First-principles data

Within r2SCAN, NiAg9Ta2 (P4/mmm) (remark: doubtful) is found to have a lowest optical phonon at the zone centre (negative if imaginary) of 53.29 cm⁻¹.

SnGeO2 (Pc) (under biaxial strain of +0.5% in the (010) plane) was studied in DD-RSH-CAM, where its calculated band gap equals 2.72 eV.

Within RPA@r2SCAN, PoAsBr (P3m1) is found to have a formation energy of -0.28 eV/atom.

AlPd6Sb (P4/mmm) was studied in PBEsol (remark: doubtful: it relaxed to a cell whose proportions differ from the given one's by over 8%), where its density of states within about 0.4 eV of the Fermi level equals 0.450 states/eV per atom.

Within r2SCAN, BiLiCs2Cl6 (Fm-3m) (at the lattice parameters of Cs2LiInCl6) is found to have a shear modulus (Hill average) of 17.25 GPa, a Young's modulus (Hill average) of 44.49 GPa, an elastic constant C11 of 60.23 GPa, an elastic constant C12 of 22.84 GPa and an elastic constant C44 of 16.34 GPa.

SnLaSr2O (P4/mmm) was studied in r2SCAN (remark: without LO-TO splitting), where its highest zone-center phonon equals 313 cm-1.

CrFeIr2 (Pmmm) (+2% biaxial strain in the (001) plane) was studied in r2SCAN (remark: doubtful), where its orbital moment of the most magnetic element equals 0.083 μB, its energy relative to the unstrained cell equals 24.04 meV/atom and its mean in-plane stress, positive in tension equals 10.39 GPa.

GeBi2Te4 (R-3m) was studied in r2SCAN+rVV10, where its volume equals 32.6 Å³/atom. Measurements on GeBi2Te4 (R-3m) find a volume of 29.61 Å³/atom (diffraction).

Within LDA, Ir3Ag3Co2 (Amm2) is found to have a density of states within about 0.2 eV of the Fermi level of 1.291 states/eV per atom, a spin polarisation near the Fermi level of -15.85 % and a largest spin moment on one atom of 0.966 μB.

Within PBEsol, Sn3AuPd12 (P4/mmm) (uniaxially strained by +1% along [001]) is found to have a calculated band gap of 0.00 eV.

Al6PtCo (P-6m2) was studied in MACE-MPA-0 (machine-learned potential), where its formation energy equals -0.46 eV/atom.

Within LDA, L12 Pt3V (external pressure of 6 GPa) is found to have a magnetic moment of 0.32 μB/atom. Experimentally, Pt3V (Cu3Au type, Pm-3m) at ambient pressure has a saturation moment per atom of 0.0253 μB (atomically ordered).

GdCaPTe (R3m) was studied in HSE12, where its magnetic moment equals 1.75 μB/atom.

Within r2SCAN, SnHgAg2STe3 (Cm) (under biaxial strain of +1.6% in the (010) plane) is found to have a strain normal to the (010) plane of -1.429 %.

Within revTPSS, MoSnO4 (I41md) is found to have a magnetic moment of 0.33 μB/atom.

HfZrRh4 (F-43m) was studied in HSE06, where its calculated band gap equals 0.00 eV.

Within SevenNet-l3i5 (machine-learned potential), MoNb3N3 (Immm) (remark: without LO-TO splitting) is found to have a highest zone-center phonon of 476 cm-1.

Within MACE-MPA-0 (machine-learned potential), Ni4MnV5 (P4/mmm) (remark: without LO-TO splitting) is found to have a highest zone-center phonon of 265 cm-1.

Within PBEsol, CdK2GeSe3S (Cmm2) is found to have an energy relative to the Cm order of 0.218 meV/atom.

C50H56F4N4S2 (P-1) was studied in PBE0, where its calculated smallest direct gap equals 1.347 eV.

Ti3SrBa2O9 (Cm) ([001], [100] shear strain component = +4.5%) was studied in r2SCAN, where its energy relative to the unstrained cell equals 7.518 meV/atom and its shear stress equals 4.711 GPa.

Within r2SCAN+SOC, In7Te (Fm-3m) (uniaxially strained by -0.8% along [111]) (remark: doubtful: the k-mesh, or the interpolation on it, may be too coarse) is found to have a density of states within about 0.2 eV of the Fermi level of 0.357 states/eV per atom.

C22H24O4 (P-1) was studied in DD-r2SCANH, where its calculated smallest direct gap equals 5.183 eV.

Within MACE-MPA-0 (machine-learned potential), SrIr2O6 (P-31m) (+1.5% uniaxial strain along [0001]) is found to have a volume of 14.8 Å³/atom.

chalcopyrite MgSiAs2 (I-42d) ([100], [001] shear strain component = +2.25%) was studied in CAM-B3LYP, where its calculated band gap equals 4.44 eV. When unstrained MgSiAs2 (I-42d) is measured, the band gap is 1.83 eV.

Ca3Ga2O6 (I4/mmm) (-2% uniaxial strain along [100]) was studied in GW (G0W0 from PBE), where its calculated smallest direct gap equals 3.976 eV and its median energy of the optical transitions equals 10.25 eV.

Within HSE06, AgTa3 (Cmmm) (external pressure of 8 GPa) is found to have a bulk modulus of 204 GPa.

GaCdMn4C2 (P-6m2) (at the lattice parameters of Mn4ZnGaC2) was studied in r2SCAN, where its density of states within about 0.2 eV of the Fermi level equals 0.344 states/eV per atom, its spin polarisation near the Fermi level equals -34.08 % and its largest spin moment on one atom equals 2.706 μB.

Mo6SnSi (P4/mmm) was studied in HSE06, where its formation energy equals 0.13 eV/atom.

GaSc5N6 (C2/m) (under biaxial strain of +2% in the (001) plane) was studied in r2SCAN, where its calculated band gap equals 0.76 eV.

Within r2SCAN, SnCdMg4S6 (P2/m) is found to have a hole mass (harmonic mean over directions) of 0.596 m_e.

Within r2SCAN, Sn3Ag3Cu4 (P3m1) ((0001) plane strained biaxially by -4.5%, remaining dimensions unchanged) is found to have a calculated band gap of 0.00 eV.